GaAu2CdBa in I-4m2, tetragonal
functional: PET-OMat-S (machine-learned potential)
elastic constant C44: 15.30 GPa
Hill-averaged Poisson ratio: 0.394
polycrystalline longitudinal elastic wave velocity v_l: 2.691 km/s
polycrystalline transverse sound velocity: 1.125 km/s
Debye temperature from elastic constants: 128.7 K

Hf3Ti3Fe4Ni2 in I4/mmm
functional: r2SCAN+rVV10
near-Fermi-level density of states (DOS, window half-width ≈ 0.4 eV): 0.759 states/eV per atom
ΔE_mix vs. P4/mmm Hf3Fe2Ni and P4/mmm Ti3Fe2Ni: 30.46 meV/atom

InAuSb2 in P4/mmm, tetragonal
functional: GGA-PBEsol
remark: doubtful
Fermi velocity averaged over the Fermi surface: 7.848 10⁵ m/s

ZnSe in R3m, rhombohedral, biaxially strained by -2% in the (0001) plane
functional: Stillinger-Weber (force field)
V/N: 22.2 A^3/atom
lab value: unstrained ZnSe (F-43m): volume 22.76 Å³/atom (diffraction)

Mg5TeSe4 in Immm
functional: MACE-MPA-0 (machine-learned potential)
Voigt–Reuss–Hill shear modulus: 37.17 GPa
Young's modulus (Voigt–Reuss–Hill average): 91.91 GPa
Hill-averaged Poisson ratio: 0.236
polycrystalline longitudinal elastic wave velocity v_l: 5.022 km/s
polycrystalline transverse sound velocity: 2.950 km/s
Debye temperature from elastic constants: 347.6 K

TiWVC3 in P3m1, +1% biaxial strain in the (10-10) plane
functional: HSE12s
remark: without LO-TO splitting
highest phonon wavenumber at q = 0 (without LO–TO splitting): 706 cm-1

AgCu in Pm-3m
functional: LDA
remark: without LO-TO splitting
highest phonon wavenumber at q = 0 (without LO–TO splitting): 208 cm-1

MoZr2S6 in C2/m, monoclinic
functional: HSE06
near-Fermi-level density of states (DOS, window half-width ≈ 0.2 eV): 0.180 states/eV per atom
spin polarization around the Fermi energy: 99.99 %
maximum local spin moment: 1.590 μ_B

PtCuMoTa in Pmmm, orthorhombic
functional: HSE06
calculated bandgap: 0.00 eV

Zr3S5Te in P3m1, trigonal, +3% axial strain along [11-20] at fixed cross-section
functional: HSE06+D3(BJ)
near-Fermi-level density of states (DOS, window half-width ≈ 0.2 eV): 0.139 states/eV per atom
energy difference ΔE with respect to the unstrained lattice: 8.200 meV/atom
uniaxial stress (+ tensile, − compressive): 3.752 GPa

Zn3MgCd2Se6 in P1, triclinic
functional: r²SCAN
V/N: 25.2 A^3/atom

SnVS3Se in P3m1, trigonal, fixed VPtS3Se cell
functional: rVV10
magnetic moment: 0.17 μB/atom

Ti4C2PS in P-6m2, hexagonal
functional: SevenNet-l3i5 (machine-learned potential)
E_f: -1.20 eV/atom

La2Zr2O5Te2 in I4/mmm
functional: r2SCAN+rVV10
harmonic average of the effective mass of holes over crystal directions: 0.488 m₀

Ga2Al3Sb3As2 in Imm2
functional: HSE06
remark: doubtful: it includes the strain energy of another functional's geometry
E_f: -0.37 eV/atom

Zn4Si in I-42m, tetragonal, fixed Au4Si cell
functional: r2SCAN+D3(BJ)
near-Fermi-level density of states (DOS, window half-width ≈ 0.2 eV): 0.329 states/eV per atom

AlInPSb in P3m1, trigonal
functional: PET-OMat-S (machine-learned potential)
V/N: 28.2 A^3/atom

Hg3CdS3Te in Pmn21, orthorhombic
functional: HISS
electron effective mass: 0.09 m₀

Mo2Al in P-3m1
functional: HSE06
softest optical mode frequency at q = 0 (negative if unstable): 197.6 cm-1

As2O2Te in I4/mmm, tetragonal
functional: HSE06
remark: without LO-TO splitting
highest phonon wavenumber at q = 0 (without LO–TO splitting): 400 cm-1

Co2Mo in Immm, orthorhombic, biaxially strained by +3% in the (001) plane
functional: PBEsol+DMFT
maximum PM-phase persistent d-shell moment: 0.474 μ_B
largest equal-time local magnetic moment of any d shell: 1.783 μ_B
quasiparticle mass enhancement: 1.770

Cd4Al in Immm
functional: optPBE-vdW
remark: doubtful
near-Fermi-level density of states (DOS, window half-width ≈ 0.2 eV): 0.345 states/eV per atom

La3As2Bi in P-3m1, trigonal
functional: MACE-MPA-0 (machine-learned potential)
V/N: 32.0 A^3/atom

Ge4SSeTe2 in R3m, rhombohedral, biaxially strained by -1.5% in the (0001) plane
functional: r²SCAN
energy difference ΔE with respect to the unstrained lattice: 3.251 meV/atom
average of the two in-plane principal stresses (tension taken as positive): -1.350 GPa

In3PtIr2Mg3 in P-62m, hexagonal
functional: r2SCAN+SOC
calculated bandgap: 0.00 eV

Hf3BN2 in Immm, orthorhombic, biaxially strained by -1.5% in the (001) plane
functional: GGA-PBEsol
V/N: 11.8 A^3/atom

Ga3InP3As in R3m, rhombohedral, fixed InGa3P3Sb cell
functional: GGA-PBEsol
remark: without LO-TO splitting
highest phonon wavenumber at q = 0 (without LO–TO splitting): 337 cm-1

Ni2Mo in P6/mmm, hexagonal
functional: HSE06
Debye temperature from elastic constants: 460.3 K

InNiCu2 in P4/mmm, tetragonal
functional: r²SCAN
softest optical mode frequency at q = 0 (negative if unstable): 120.6 cm-1

Pt2FeMg in P4/mmm, tetragonal, biaxially strained by +1% in the (001) plane
functional: r²SCAN
V/N: 14.9 A^3/atom

ordered Sc0.5Al0.5N in P4/mmm, tetragonal, (001)-plane biaxial strain: +1.6%, cell clamped out of plane
functional: LDA
calculated minimum direct band gap: 0.663 eV

Zn3Se2Te in Pmm2, orthorhombic
functional: GGA-PBEsol
calculated bandgap: 0.88 eV